First-principles data

olivine-type Ca2SiSe4 by PBEsol ΔSCF, scaled to measurement → estimated lowest 4f→5d absorption energy of Ce³⁺ 2.77 eV
RbGdZnSe3 (Cmcm) by r2SCAN+U ΔSCF, scaled to measurement → estimated lowest 4f→5d absorption energy of Ce³⁺ 2.66 eV
LaC6N9 (Cmcm) by r2SCAN+U ΔSCF, scaled to measurement → estimated lowest 4f→5d absorption energy of Ce³⁺ 3.68 eV
Sr3PI3 (I4132) by r2SCAN+U ΔSCF, scaled to measurement → estimated lowest 4f→5d absorption energy of Ce³⁺ 2.64 eV
Mg10Y2CaSr3Li2N12 (C2/m) by r2SCAN+U ΔSCF, scaled to measurement → estimated lowest 4f→5d absorption energy of Ce³⁺ 1.64 eV
CaLa5Si12ON21 (P1) by r2SCAN+U ΔSCF, scaled to measurement → estimated lowest 4f→5d absorption energy of Ce³⁺ 2.74 eV
CaCs2H2F2 (I4/mmm) by PBEsol ΔSCF, scaled to measurement → estimated lowest 4f→5d absorption energy of Ce³⁺ 3.31 eV
Al4MgCaSr4N8 (C2) by PBEsol ΔSCF, scaled to measurement → estimated lowest 4f→5d absorption energy of Ce³⁺ 2.04 eV